cubic Ti$_3$Sb by DFT-r2SCAN => V/N 18 Å3/atom; vs lab value: volume 17.76 Å³/atom (diffraction)
Ra2PO2N2H (P212121) by r²SCAN+D4 => B$_0$ 69 GPa